DFT results

Compound & Symmetry & Method & Remark & Result & observed \\
\hline
IrLaLiO$_5$ & P$\bar{1}$, No. 2 & r2SCAN & - & largest atomic magnetic moment 0.96 μB; magnetization 0.00 T; energy gain of the FM state over the most stable alternative spin configuration -94 meV per magnetic atom & - \\
MnLaO$_3$ & P2$_1$/c, No. 14 & r²SCAN+U & - & largest atomic magnetic moment 3.47 μB; magnetization 0.77 T & MnLaO3 (perovskite, Pnma): ordered moment = 3.9 μB (for Mn) \\
Cd2Mn3O8 & C2/m & r²SCAN+rVV10 & - & largest atomic magnetic moment 2.53 μB; magnetization 0.00 T; energy gain of the FM state over the most stable alternative spin configuration -2 meV per magnetic atom & - \\
Gd2C & Fd-3m & r2SCAN & - & largest atomic magnetic moment 7.13 μB; magnetization 2.66 T; magnitude of the spin polarization at the Fermi level 46 %; energy gain of the FM state over the most stable alternative spin configuration 80 meV per magnetic atom & Gd2C (anti-CdCl2-type layered rhombohedral, R-3m): saturation moment per atom = 5.2 μB (single crystal, 2 K, vibrating sample magnetometry) \\
FeBiO$_3$ & P2$_1$3, No. 198 & r²SCAN+U & - & largest atomic magnetic moment 3.94 μB; magnetization 0.00 T; energy gain of the FM state over the most stable alternative spin configuration -134 meV per magnetic atom & FeBiO3 (R3c): saturation magnetisation = 0.0146 T (nanostructure, 300 K, weak ferromagnetism, nanocrystalline film, from hysteresis loop); FeBiO3 (R3c): ordered moment = 3.9 μB (for Fe, give or take 0.2, including the spin that spreads onto neighbouring oxygen, at 5 K, by inelastic neutron scattering, on a single crystal) \\
Sn$_2$AlAgEu$_2$ & P3m1, No. 156 & r²SCAN+rVV10 & the magnetic order is undecided & largest atomic magnetic moment 6.83 μB; magnetization 1.08 T; magnitude of the spin polarization at the Fermi level 71 %; energy gain of the FM state over the most stable alternative spin configuration 1 meV per magnetic atom & - \\
TaNbTe & P4/nmm & r²SCAN+rVV10 & the magnetic order is undecided & largest atomic magnetic moment 0.16 μB; magnetization 0.00 T; magnitude of the spin polarization at the Fermi level 0.0 %; energy gain of the FM state over the most stable alternative spin configuration 0.0 meV per magnetic atom & - \\
NiMn$_2$As & Cmcm, No. 63 & r2SCAN & - & largest atomic magnetic moment 3.92 μB; magnetization 0.00 T; magnitude of the spin polarization at the Fermi level 0.0 %; energy gain of the FM state over the most stable alternative spin configuration -97 meV per magnetic atom & - \\